Computed values

compound  symmetry  case  functional  remark  result  expt.
monoclinic GeO₈Ti₂Zr  No. 3  uniaxial [010] strain of +3%  GGA-PBE  -  m_e* 1.08 m₀  -
orthorhombic Co₂MoTa  No. 65  under +2.4% shear between [001] and [100]  GGA-PBEsol  -  mean NN distance 2.607 Å; shortest Ta–neighbor distance in the first coordination shell 2.607 Å; longest Ta–X distance (X = first-shell neighbor) 2.693 Å  -
hexagonal B₃C₃Dy₃Mn₂  No. 176  -  GGA-PBE  -  formation energy -0.4 eV per atom  -
orthorhombic Co₆Pt₃TaTi₂  No. 25  -  EAM (force field)  -  bulk modulus K 201 GPa  -
Na6SiWO8  P2  +1% biaxial strain in the (100) plane  GGA-PBEsol  -  theoretical lowest direct bandgap 3.056 eV  -
InTe (indium monotelluride)  -  isolated sheet, fixed InSe cell  r²SCAN  -  E_vac − E_VBM 5.3 eV  -
Na3TaS4  P-43m  -  LDA  -  theoretical E_g 3.2 eV  -
trigonal GaSSeTl  No. 156  -  PBE+D3(BJ)  -  ρ_calc 6.141 g/cm³; mean NN distance 2.544 Å; lattice parameter along the a axis 3.866 Å; c lattice constant 16.09 Å; mean first-shell distance ⟨R⟩ for the Tl site 2.658 Å  -
sinoite (disilicon dinitride oxide)  -  uniaxial [010] strain of +2.4%  GGA-PBE  -  energy relative to the unstrained structure 4.712 meV per atom; uniaxial stress σ (positive in tension) 5.379 GPa  -
tetragonal MgO₃Zn₂  No. 119  +2.4% (001) biaxial strain, out-of-plane dimension fixed  GGA-PBEsol  -  energy relative to the unstrained structure 11.66 meV per atom; mean in-plane stress (negative in compression) 6.287 GPa  -
cubic HoPtSb  No. 216  -  r²SCAN  -  formation energy -1.2 eV per atom  -
tetragonal NbP (niobium phosphide)  No. 109  -  GGA-PBEsol  -  elastic modulus C44 111.6 GPa; Voigt-Reuss-Hill Poisson ratio ν_VRH 0.261; longitudinal wave velocity of the polycrystalline aggregate 7.343 km s⁻¹; transverse sound velocity v_t of the polycrystalline aggregate 4.176 km s⁻¹; θ_D from the mean sound velocity 553.8 K  C44 = 109 GPa (tetragonal non-centrosymmetric, single crystal, 77 K, ultrasound pulse-echo)
BiS₃Sb  -  isolated sheet, ε_yy = +1.5%, other strain components zero, y in-plane and ⊥ shortest lattice vector  LDA  -  energy relative to the unstrained structure 1.515 meV per atom; 2D uniaxial stress σ (positive in tension) 1.219 N/m  -
trigonal NbReS₂Se₂  No. 156  -  GGA-PBE  doubtful: it includes the strain energy of another functional's geometry  formation energy -0.6 eV per atom  -
hexagonal AsPdRe  No. 189  -  GGA-PBEsol  -  atomic volume 15 A^3/atom  -
orthorhombic Ge₂O₆Zr  No. 71  -  GGA-PBEsol  without LO-TO splitting  highest-frequency Γ mode without LO–TO splitting 673 1/cm  -
monoclinic AlIn₂N₆Sc₃  No. 12  -  WC  -  theoretical lowest direct bandgap 1.326 eV  -
monoclinic MnPS₃ (manganese phosphorus trisulfide)  No. 12  uniaxial ε_[010] = +2.25%, ε_⊥ = 0  rev-vdW-DF2  -  theoretical lowest direct bandgap 1.121 eV  unstrained MnPS3 (C2/m): band gap = 3.0 eV
tetragonal BaCaO₆Zr₂  No. 123  -  GGA-PBE  -  theoretical lowest direct bandgap 3.540 eV  -
hexagonal ordered In₀.₅Ga₀.₅S  No. 187  -  PBE+D3  -  theoretical lowest direct bandgap 0.978 eV  -
dhcp palladium  -  -  MEAM (force field)  -  atomic volume 15 A^3/atom  Pd (Fm-3m): volume = 14.71 Å³/atom (diffraction)
CoNiSi4  R-3m  +1% biaxial strain in the (10-10) plane  GGA-PBE  -  perpendicular strain ε_⊥ along the (101̄0) normal -0.793 %  -
cubic AgAlCl₆K₂  No. 225  +1.6% (001) biaxial strain, out-of-plane dimension fixed  HSE06  -  theoretical lowest direct bandgap 3.642 eV  -
ice XI (water)  -  -  PBEsol+D3  doubtful: it includes the strain energy of another functional's geometry  E − E(I41/amd) -6.34 meV per atom  -